Experiment gives BP (F-43m) a smallest direct gap of 4.25 eV (film, photo- and electroreflectance).
Task: estimate the evGW0 from r2SCAN result for c-BP.
Answer: lowest direct quasiparticle bandgap at the evGW₀ level 4.61 eV

Task: estimate the r2SCAN+D4 result for the (010) surface of GaTeI (Pnma).
Answer: IP 6.0 eV

Task: estimate the r2SCAN result for a neutral O vacancy in KSr3Ir6O19 (R3).
Answer: vacancy-induced change in total magnetic moment 1.17 Bohr magnetons

Q: What does r2SCAN give for Ir11TcCa12 (No. 162) (remark: the magnetic order is undecided)?
A: The largest local moment is 0.83 Bohr magnetons, the saturation magnetic polarisation J_s is 0.00 T, the absolute spin polarisation at the Fermi level is 0.00 % and the energy by which FM order is favored over the best competing order is 0.0 meV per magnetic atom.

Task: estimate the r2SCAN result for GaCaSiN3 (No. 9).
Answer: magnetic moment per atom 0.0 μB per atom

Task: estimate the r2SCAN result for Be7Co4Hf3Si (No. 225).
Answer: theoretical bandgap 0.0 eV

Task: estimate the r2SCAN+rVV10 result for Sr12Na4K2O15 (No. 164).
Answer: atomic volume 17 Å³ per atom

Task: estimate the HSE06 result for Ba2CdHfO5 (Pmm2).
Answer: theoretical bandgap 2.9 eV